Experiment gives InSb (F-43m) a volume of 34.12 Å³/atom (diffraction). With MACE-MPA-0 (machine-learned potential), we obtain for orthorhombic InSb in Pmmn a volume of 28.1 Å³/atom.

With DFT-PBEsol, we obtain for rhombohedral TlInNP in R3m (remark: without LO-TO splitting) a highest phonon wavenumber at q = 0 (without LO–TO splitting) of 431 cm^-1.

Calculations on tetragonal CaSrZr2O6 in P4/mmm with HSE06@PBE yield a theoretical energy band gap of 5.23 eV.

With DFT-PBEsol, we obtain for TaNbS8 in P422 a single-crystal elastic constant C33 of 176.3 GPa and a single-crystal elastic constant C44 of 42.59 GPa.

Calculations on monoclinic ordered Sc0.5In0.5N in C2/m (+1.5% biaxial strain in the (001) plane) with DFT (LDA) yield an E_strain of 6.626 meV atom⁻¹ and a mean in-plane stress (negative in compression) of 6.234 GPa.

With PBE+D3(BJ), we obtain for monoclinic As2P5I3 in Cm (at 4 GPa) (remark: doubtful) a density of states within about 0.2 eV of the Fermi energy of 0.327 states/eV per atom.

With DFT-PBEsol, we obtain for CdHgTe2 in R3m a formation energy from the elements of -0.26 eV atom⁻¹.

Calculations on monoclinic NiP2 with DFT (LDA) yield a minimum optical phonon frequency ω_min at the Γ point (imaginary modes negative) of 89.31 cm^-1.

Calculations on orthorhombic Ba2BiTaO6 in Pmm2 with DFT-r2SCAN (remark: doubtful) yield a harmonic mean of the directional hole effective masses of 1.059 mₑ.

Calculations on rhombohedral NaBiZr2O6 in R3 with DFT-PBEsol (remark: without LO-TO splitting) yield a highest phonon wavenumber at q = 0 (without LO–TO splitting) of 762 cm^-1.

With DFT-PBEsol, we obtain for cubic TaFeSb in F-43m (on the lattice of VFeSb) an avg. NN distance r_NN of 2.478 Å and a mean Ta-site bond distance (CN = 4) of 2.478 Å.

Calculations on rhombohedral Ga6AlP3As4 in R3m (-3% uniaxial strain along [11-20]) with DFT-PBEsol yield a volume of 21.2 Å³/atom.